Simulation summary

Crystal, Space group, System, experiment, Method, Remark, Result
YTlBr4, Cmmm, +1.5% uniaxial strain along [001], -, PET-OMAD-S (machine-learned potential), -, volume 37.7 Å³/atom
O4TiV, Pmn21, -, -, PBE+U, -, highest spin magnetic moment among all atomic sites 1.037 Bohr magnetons
HfO6Pb2Zr, P4/mmm, -, -, r2SCAN, doubtful, electron band mass 0.29 m₀
B3N2P, Imm2, uniaxial strain ∥ [100]: -1.6%, -, PBE, -, theoretical Eg (direct) 0.548 eV
AsCu3Se4, I-42m, "+1.5% (100) biaxial strain, out-of-plane dimension fixed", -, PBE, -, density of states within about 0.2 eV of the Fermi energy 0.433 states/eV per atom; elastic strain energy 3.864 meV atom⁻¹; mean in-plane stress (negative in compression) 1.849 GPa
TaWC2, P4/mmm, -1.2% biaxial strain in the (001) plane, -, PBEsol, -, lattice parameter along the a axis 3.073 Å; c lattice constant 4.404 Å; crystal density 15.52 g/cm³; mean nearest-neighbor separation 2.173 Å; shortest W–X distance (X in the first shell) 2.173 Å; longest W–neighbour distance in the first coordination sphere 2.202 Å
AuSbSn8, C222, under biaxial strain of -1.6% in the (001) plane, -, r2SCAN, "doubtful: the k-mesh, or the interpolation on it, may be too coarse", density of states within about 0.2 eV of the Fermi energy 0.474 states/eV per atom
Mg2O7Zn5, Cm, under biaxial strain of -2.4% in the (001) plane, -, PBEsol, -, electron band mass 0.21 m₀
LiCaAgAl, F-43m, at 10 GPa, -, PBE, -, lowest zone-center optical phonon frequency (negative if imaginary) 159.7 cm^-1
CdPt3, Pm-3m, -, -, r2SCAN, doubtful, average Fermi velocity 4.154 10⁵ m/s
germanium oxide (GeO2), C2221, under biaxial strain of +2% in the (001) plane, "unstrained GeO2 (rutile, P42/mnm): band gap 4.68 eV (10 K, optical absorption)", HSE06@PBE, -, theoretical E_gap 5.30 eV
GaSb, -, "sheet, on the lattice of AlSb", -, PET-MAD-S 1.6 (machine-learned potential), -, lowest zone-center optical phonon frequency (negative if imaginary) 38.69 cm^-1
AlCNb2 MAX phase, -, -, "band gap 0 eV (MAX phase, a metal, no gap)", PBE, -, theoretical E_gap 0.00 eV
L12 AgPt3, -, -, -, PBE+rVV10L, -, formation energy 0.03 eV/atom
beta-silicon carbide, -, under biaxial strain of +3% in the (001) plane, -, PBEsol, -, lowest zone-center optical phonon frequency (negative if imaginary) 749.4 cm^-1
NbSe4W, P-6m2, under biaxial strain of -2.4% in the (0001) plane, -, GFN1-xTB (tight binding), -, density of states within about 0.2 eV of the Fermi energy 0.796 states/eV per atom; elastic strain energy 9.928 meV atom⁻¹; mean in-plane stress (negative in compression) -3.720 GPa